fcc Ir (Fm-3m) / PBE / elastic constant C44: 259.1 GPa [expt.: C44 256 GPa (single crystal, 300 K)]
half-Heusler TbNiSb / MACE-MPA-0 (machine-learned potential) (remark: without LO-TO splitting) / highest zone-center phonon frequency: 168 cm⁻¹
PtNiCu2 (R-3m) / PBE / mean Fermi velocity: 4.239 10⁵ m/s
Hf4Ti2C3N3 (Pm) / PBEsol / volume: 11.2 Å³ per atom
marcasite FeS2 (Pnnm), uniaxial strain ∥ [001]: +0.8% / PBE (remark: doubtful) / hole mass (harmonic mean over directions): 0.942 m_e
Ba2ZrTiO6 (P4/mmm), uniaxial strain ∥ [001]: -0.5% / LDA / theoretical band gap: 1.80 eV [expt.: unstrained Ba2ZrTiO6 (alloy, Pm-3m): band gap 3.3 eV (diffuse reflectance)]
LiPtCd2 (Fm-3m), cell parameters taken from LiPtGa2 / WC / density of states within about 0.2 eV of the Fermi level: 0.275 states/eV per atom / mean Fermi velocity: 11.75 10⁵ m/s
NaLaTi2O6 (I-42m), uniaxial strain ∥ [001]: -2.25% / WC / theoretical smallest direct gap: 2.096 eV